Calculated properties

## MgZnTe2 (R3m, no. 160)
HSE06@PBE results
theoretical VBM–CBM gap: 2.20 eV

## Ba2CaPbO (P4/mmm, no. 123)
WC results
remark: doubtful: it includes the strain energy of another functional's geometry
E_mix (ref. Ba3PbO and Ca3PbO, both Pm-3m): 64.19 meV/atom

## InAl2N3 (P3m1, no. 156), C incorporated on the N sublattice (C_N) (site 4 of 6), 1 in every 18 substituted
PBEsol results
a-axis lattice constant: 3.239 angstrom
lattice parameter c: 16.01 angstrom
mean dopant-site bond length (CN = 4): 2.059 angstrom
volume change per atom: 0.482 %

## 1T-PtSe2
PBE+D3(BJ) results
mean atomic volume: 19.8 Å³ per atom
experiment: volume 20.18 Å³/atom (diffraction)

## Cd2Hg2S3Se (R3m, no. 160)
PBE results
a-axis lattice constant: 4.264 angstrom
lattice parameter c: 41.69 angstrom

## Sc3GaO6 (R3, no. 146)
PBE results
mean atomic volume: 11.5 Å³ per atom

## cubic RuSe2(0 0 1), 11.9 Å thick film
HSE06@PBE results
valence band maximum below the vacuum level: 5.58 eV

## diamond-cubic Ge(1 1 1) (Fd-3m, no. 227), H-capped slab of thickness 6.6 Å
PBE results
slab thickness between the outermost non-H nuclei: 4.043 angstrom
closest contact distance among atoms other than hydrogen: 2.474 angstrom

## WSe2, neutral W-on-Se antisite (W_Se) in a sheet, supercell of 36 atoms, under selenium-rich conditions
PET-OMat-S (machine-learned potential) results
E_form: 7.23 eV

## Pb2STe (R-3m, no. 166), Cl incorporated on the S sublattice (Cl_S), 1 in every 7 substituted
PBEsol results
a-axis lattice constant: 4.394 angstrom
lattice parameter c: 21.31 angstrom
mean dopant-site bond length (CN = 6): 3.155 angstrom
volume change per atom: 0.885 %

## Sn3SiGeC3 (R3m), (11-20) surface, 3.6 Å film
PBE results
electron affinity χ: 4.28 eV

## zircon-type LuPO4 (I41/amd), (110) surface, 4.8 Å film
HSE06@PBE results
theoretical VBM–CBM gap: 6.10 eV
experiment: bulk LuPO4 (I41/amd): band gap 8.3 eV

## 6H-SiC, neutral C-on-Si antisite (C_Si) (site 2 of 3), supercell of 48 atoms, under carbon-rich conditions
RPBE results
remark: doubtful: it includes the strain energy of another functional's geometry
E_form: 2.72 eV

## body-centered cubic Mo(3 1 1), 3.8 Å thick film
PBEsol results
average nearest-neighbour interatomic distance: 2.394 angstrom
slab thickness between the outermost nuclei: 2.372 angstrom
smallest interatomic separation: 2.298 angstrom

## CdHgTe2 (R3m, no. 160), neutral missing Hg atom (v_Hg), calculated in a cell of 28 atoms
B3LYP results
total spin magnetic moment of the cell: 2 μ_B
maximum atom-resolved spin moment: 0.153 μ_B

## Pt3Pd2(0 0 1) (C2/m, no. 12), 13.1 Å thick film
WC results
remark: doubtful: it includes the strain energy of another functional's geometry
surface energy per unit area: 2.13 J m⁻²

## TiMoSi2 (Imm2, no. 44)
PBEsol results
DOS within ~0.2 eV of EF: 0.416 states/eV per atom
⟨vF⟩: 4.642 10⁵ m/s

## HfTiO4 (C2/m, no. 12)
r2SCAN+rVV10 results
ΔHf: -3.55 eV atom⁻¹
experiment: HfTiO4 (orthorhombic alpha-PbO2 type, disordered, Pbcn): formation enthalpy -2034 kJ/mol (powder, 298 K, oxide-melt solution calorimetry with tabulated oxide enthalpies)

## 211 MAX phase Zr2AlC, neutral missing Zr atom (v_Zr), 32-atom cell, chemical potentials of the pure elements
PET-OMat-S (machine-learned potential) results
E_form: 4.92 eV

## Al7InP2As2Sb4 (Cm, no. 8)
PBE+D3 results
theoretical VBM–CBM gap: 0.70 eV

## Zr2TiN3 (P2/m)
r2SCAN results
DOS within ~0.4 eV of EF: 0.389 states/eV per atom

## stishovite (SiO2) (P42/mnm), (001) surface, 4.0 Å film
PBE+D4 results
valence band maximum below the vacuum level: 7.12 eV
experiment: SiO2 (amorphous): ionisation energy 9.4 eV

## ZnCdTe2 (P4/mmm)
PBE results
remark: doubtful: it includes the strain energy of another functional's geometry
E_mix (ref. CdTe and ZnTe, both Fm-3m): 30.22 meV/atom

## Ca2Ge (Fm-3m, no. 225), neutral Ca interstitial (Ca_i), supercell of 48 atoms, under germanium-rich conditions
LDA results
remark: doubtful: it includes the strain energy of another functional's geometry
E_form: 1.10 eV